Simulation summary

1. Zr4Pt2N (Fd-3m): r2SCAN+rVV10 calculated band gap 0.00 eV
2. monoclinic BaIrO3 (C2/m, no. 12): r2SCAN (remark: the magnetic order is undecided) net magnetization 0.00 Bohr magnetons per atom; vs experiment: net moment = 0.006 μB/atom (a weak ferromagnet's, saturated only at 20 T, at 5 K)
3. Zr8C3N4 (C2/m): r2SCAN λ⟨ω²⟩ (r2SCAN) 604 meV², ω_log 36.3 meV
4. hexagonal CaAgBi (P63mc, no. 186): r2SCAN+rVV10 net magnetization 0.00 Bohr magnetons per atom
5. Cu3(PO4)2 (P-1): r2SCAN+U (remark: without scattering by spins) r2SCAN+U phonon thermal conductivity in the a direction at 300 K from Boltzmann transport theory 6.07 W m-1 K-1, b-axis κ_L at 300 K from the phonon BTE with r2SCAN+U 3.76 W m-1 K-1, lattice thermal conductivity along the c axis at 300 K (BTE, r2SCAN+U) 5.63 W m-1 K-1, largest principal value of the r2SCAN+U BTE lattice thermal conductivity tensor at 300 K 6.79 W m-1 K-1, average κ_L at 300 K without isotope scattering (r2SCAN+U, phonon BTE) 5.10 W m-1 K-1
6. ZnSnSb2 (I-42d), (111) surface: r2SCAN surface formation energy 0.58 J/m^2
7. trigonal BaPt2O6 (P-31m, no. 162): r2SCAN maximum local magnetic moment 0.31 μ_B, saturation magnetization 0.00 T, absolute spin polarisation at the Fermi level 0.00 %, energy of the lowest non-ferromagnetic order relative to the ferromagnetic state -6 meV per magnetic atom
8. rhombohedral MgSn(BO3)2 (R-3, no. 148), (2-1-16)-oriented surface: r2SCAN surface formation energy 1.27 J/m^2